Simulation summary

## Lu2ScAlO6 in I4/m
GGA-PBEsol results
volume: 10.9 Å3/atom

## Mg4PdZn in C2/m, +1% uniaxial strain along [010]
GGA-PBE results
volume: 18.7 Å3/atom

## InAl5P6 in P31m
r²SCAN results
volume: 21.3 Å3/atom

## lithium metahafnate in C2/c, #15
MACE-MPA-0 (machine-learned potential) results
volume: 10.2 Å3/atom

## GaAl$_2$As$_3$ in Imm2, #44, at 6 gigapascals
LDA results
volume: 20.9 Å3/atom

## BST 50/50 in Pm, #6, -0.8% equibiaxial strain in (100)
GGA-PBEsol results
volume: 12.3 Å3/atom

## Sb$_2$Sc$_2$Se$_3$Te$_3$ in Pm, #6
LDA results
volume: 25.1 Å3/atom

## In$_2$GaSeS$_3$ in P3m1, #156, at 3 gigapascals
PBE+D3 results
volume: 23.5 Å3/atom

## PbTiBr$_6$ in R3, #146
vdW-DF2 results
volume: 33.1 Å3/atom

## SrPbZr2O6 in Pmm2, at 7.5 GPa
MACE-MPA-0 (machine-learned potential) results
volume: 14.3 Å3/atom

## rock-salt LiCl in Fm-3m
PET-MAD-S 1.6 (machine-learned potential) results
volume: 16.8 Å3/atom
experiment: volume 17.00 Å³/atom (diffraction)

## B20 PtAl in P213
r²SCAN+SOC results
volume: 14.5 Å3/atom